Benchmark for Pt3Ge2 (Pnma)

Volume. Calculations give 15.57 Å³/atom with LDA and 16.11 Å³/atom with r2SCAN. Experiment gives 15.83 Å³/atom (diffraction).